## cubic CsAu [Fm-3m]
optPBE-vdW results
cell volume per atom: 50 Å³ per atom
experiment: CsAu (Pm-3m): volume 38.71 Å³/atom (diffraction)

## hexagonal Ni2AgSn [P63/mmc]
r2SCAN results
cell volume per atom: 15 Å³ per atom